Simulation summary

DFT (PBEsol) run on Ir-Pd compound IrPd2 in I4/mmm, #139, external pressure of 12 GPa finished: D(E) averaged from about 0.2 eV below to about 0.2 eV above EF = 1.666 states/eV per atom, avg. Fermi velocity vF = 3.429 10⁵ m/s
vdW-DF-cx run on MgCdZnSe3 in P63mc, at 6 GPa finished: effective mass of electrons = 0.12 m_0
r2SCAN meta-GGA run on Mg2GeO4 in I-42d, #122, +3% (001) biaxial strain finished: volume = 12.4 Å³/atom [experiment: unstrained Mg2GeO4 (Fd-3m): volume = 10.01 Å³/atom (diffraction)]
PET-MAD-S 1.6 (machine-learned potential) run on NaRbGeF6 in P312, #149 finished: volume = 17.3 Å³/atom